Crystal & Symmetry & System & experiment & Theory & Remark & E$_{vac}$ − E$_{VBM}$ [eV] \\
\hline
ordered Sn$_{0.5}$Si$_{0.5}$O$_{2}$(010) & P2$_{1}$/c & 9.1 Å film & - & RPBE+D3 & - & 7.4 \\
ordered Mg$_{0.25}$Cd$_{0.5}$Zn$_{0.25}$S(11$\bar{2}$0) & P3m1 & 10.0 Å film & - & HSE06@PBE & - & 6.7 \\
scheelite-type PbWO$_{4}$(001) & - & 6.1 Å film & - & PBE & - & 7.3 \\
InGaMgO$_{4}$(11$\bar{2}$0) & R3m & 8.3 Å film & - & LDA & - & 6.3 \\
Ga$_{2}$AlSb$_{3}$(11$\bar{2}$0) & P3m1 & 6.6 Å film & - & HSE06@PBE & - & 5.0 \\
KAlF$_{4}$(100) & I$\bar{4}$m2 & 18.3 Å film & - & PW91 & - & 8.8 \\
TiPI & P3m1 & ultrathin sheet, 2 layers & - & HSE06 & doubtful: the step to a band edge, which was taken from another method's bands, may not hold here & 4.0 \\
wurtzite AlN & P63mc & (10-10) surface, 8.1 Å film & AlN (P63mc): ionisation energy 9.5 eV (air-exposed epitaxial film, unchanged after sputter and anneal, synchrotron ARUPS) & LDA & - & 5.9 \\
ordered In$_{0.2}$Ga$_{0.4}$Al$_{0.4}$Sb(11$\bar{2}$0) & R3m & 8.8 Å film & - & PBEsol & - & 4.7 \\
SnO$_{2}$(0001) & P3$_{1}$21 & 10.4 Å film & SnO2 (rutile, P42/mnm): ionisation energy 8.5 eV & PBEsol & - & 7.4 \\
rock-salt RbF(001) & - & 8.4 Å film & - & WC & - & 5.8 \\
V$_{2}$O$_{5}$ & - & (010) thin film, about 12 Å thick, with S for the outermost O & - & HSE06 & - & 7.3 \\
wurtzite Si$_{0.5}$Ge$_{0.5}$(11$\bar{2}$0) & P6$_{3}$mc & 7.8 Å film, hydrogen-capped & - & PBEsol & - & 4.8 \\
ordered Sc$_{0.75}$Al$_{0.25}$N(100) & I4/mmm & 4.4 Å film & - & r2SCAN & - & 3.6 \\
GeSiN$_{2}$O(010) & Cm & 7.5 Å film & - & PBE+D3(BJ) & - & 6.4 \\
ordered W$_{0.5}$Mo$_{0.5}$S$_{0.5}$Se$_{1.5}$ & Pmn2$_{1}$ & ultrathin sheet, 1 layer & - & HSE06@PBE & doubtful & 5.3 \\
LiAlF4 & - & (110) film, about 9 Å thick, with Cl for the outermost F & - & r2SCAN & - & 8.5 \\
CdGeN$_{2}$(11$\bar{2}$0) & P3m1 & 9.8 Å film & - & PBEsol & - & 5.0 \\
Ga3As2Sb & Imm2 & (100) surface, 4.1 Å film & - & HSE06@PBE & - & 5.4 \\
O3-NaCoO2 & R-3m & (11-20) surface, 4.3 Å film & - & PBE+U & - & 3.3 \\
Sb₂SSeTe & #6 & two-dimensional (2D) nanosheet, 3 layers & - & PBE+D3(BJ) & doubtful & 4.5 \\
MgPb$_{3}$O$_{4}$ & I4mm & ultrathin sheet, 2 layers & - & vdW-DF-C09 & - & 4.3 \\
WMoS2Se2 & Pm & sheet, 1 layer & - & r²SCAN+rVV10 & doubtful & 6.1 \\
Li3Cl2I & I4/mmm & (100) surface, 5.8 Å film & - & LDA & doubtful: the cell's symmetry or starting geometry may have kept it from a lower structure & 4.8 \\
ordered Hf$_{0.5}$Zr$_{0.5}$Se$_{2}$ & - & neutral hafnium-on-zirconium antisite defect in a sheet, 24-atom cell & - & HSE03 & - & 6.1 \\
ordered In$_{0.6}$Ga$_{0.4}$As$_{0.8}$Sb$_{0.2}$(100) & Imm2 & 6.4 Å film & - & PBEsol & - & 4.7 \\
GaAl$_{2}$As$_{3}$ & - & (010) thin film, about 12 Å thick ({110} on the underlying cubic axes) & - & PW91 & - & 5.2 \\
In$_{2}$AlP$_{2}$As(010) & Imm2 & 12.4 Å film & - & rev-vdW-DF2 & - & 5.3 \\
CuSi2P3 & P3m1 & (11-20) surface, 3.7 Å film & - & PBE+D4 & - & 5.5 \\
WSSe & R3m & ultrathin sheet, 3 layers & - & PBE & doubtful & 5.6 \\
PbCdTe$_{2}$(10$\bar{1}$0) & R$\bar{3}$m & 7.8 Å film & - & PBEsol & - & 4.9 \\
Si$_{3}$CGe$_{2}$(11$\bar{2}$0) & P3m1 & 3.6 Å film & - & PBE & - & 4.9 \\